Formula; Symmetry; Case; Method; Remark; Static dielectric constant ε0; expt.
β-NbNO; -; +1.5% biaxial strain in the (010) plane; DFT (r2SCAN); -; 29.8; -
orthorhombic BaSrCdF6; Imm2, no. 44; -; DFT (r2SCAN); -; 8.7; -
monoclinic CdMgZnTe3; Cc, no. 9; -; DFT (r2SCAN); -; 9.4; -
orthorhombic PNO; I212121, no. 24; -1.6% uniaxial strain along [100]; DFT (r2SCAN); -; 6.0; -
monoclinic ordered Hf0.5Zr0.5O2; Pc, no. 7; +1% biaxial strain in the (001) plane, other dimensions held; DFT (r2SCAN); -; 25.4; Hf0.5Zr0.5O2 (alloy, Pca21): static permittivity = 36 (10 nm film, 1 kHz, zero bias, oxygen-rich (10 s ozone dose), ferroelectric, small-signal capacitance)
tetragonal ordered MgS0.2Te0.8; I-4m2, no. 119; -; DFT-PBEsol; -; 8.0; -
monoclinic Sn2HfGeN4; Cm, no. 8; +3% uniaxial strain along [010], other dimensions held; DFT (r2SCAN); -; 19.8; -
monoclinic Rb6H4IBr; C2/m, no. 12; on the lattice of Cs6H4IBr; DFT-PBEsol; -; 13.5; -
monoclinic ordered Sr2SeBr0.5Cl1.5; Cm, no. 8; -; DFT (r2SCAN); -; 7.4; -
BaAuO2; C2/m; -; DFT (r2SCAN); -; 15.5; -
cubic Ba6ZrSe8; Fm-3m, no. 225; -; DFT-PBEsol; -; 14.0; -
Cs2CdS2; Ibam; +1.6% biaxial strain in the (010) plane, other dimensions held; DFT (r2SCAN); -; 9.4; -
monoclinic ordered Ba0.25Sr0.5Ca0.25S; P2/m, no. 10; -; DFT-PBEsol; -; 13.9; -
AuSnAs; R3m; -; DFT-PBEsol; doubtful; 15.1; -
tetragonal HfSiO4; I41/amd, no. 141; -; DFT-PBEsol; -; 12.0; static permittivity = 9.71 (powder, LCR meter at 1 MHz)
half-Heusler TiIrAs; F-43m, no. 216; -; DFT-PBEsol; doubtful; 26.2; -
tetragonal Li4OBr2; I4/mmm, no. 139; -; DFT (LDA); -; 11.9; -
Mg2SiS4; Fd-3m; -; DFT-PBEsol; doubtful; 11.6; -
tetragonal KCuCl2; I-42d, no. 122; +1.5% biaxial strain in the (001) plane, other dimensions held; DFT-PBEsol; doubtful; 10.8; -
Ag2CdI4; P-42m; -; DFT (r2SCAN); -; 6.8; -
cubic Ba2AlNbO6; Fm-3m, no. 225; +1.2% uniaxial strain along [111]; DFT-PBEsol; -; 27.7; -
hexagonal BaCdOS; P63mc, no. 186; -; PBEsol+U; -; 11.6; -
monoclinic Sr2Ca4Te5Se; C2/m, no. 12; -; DFT-PBEsol; -; 12.6; -
KAgGa2S4; I-42m; -; DFT-PBEsol; doubtful; 9.1; -